Experimentally, SiO2 (P42/mnm) has an optical gap of 8.75 eV (single crystal, 290 K, optical absorption threshold). We ran HSE on SiO2 (space group I-43m) and found that its calculated direct gap Eg^dir is 7.68 eV.
We ran HSE on Sr3WO6 (space group R-3) and found that its calculated direct gap Eg^dir is 4.75 eV.
In the lab, BaHgSe2 (Pmc21) shows a band gap of 1.56 eV (optical diffuse reflectance spectroscopy). We ran HSE on BaHgSe2 (space group No. 62) and found that its calculated direct gap Eg^dir is 2.60 eV and its bandgap calculated with spin–orbit coupling (SOC) is 2.51 eV.
When Dy2MgGeO6 (space group No. 14) is calculated with HSE (remark: 4f levels left out), the calculated direct gap Eg^dir is 6.71 eV.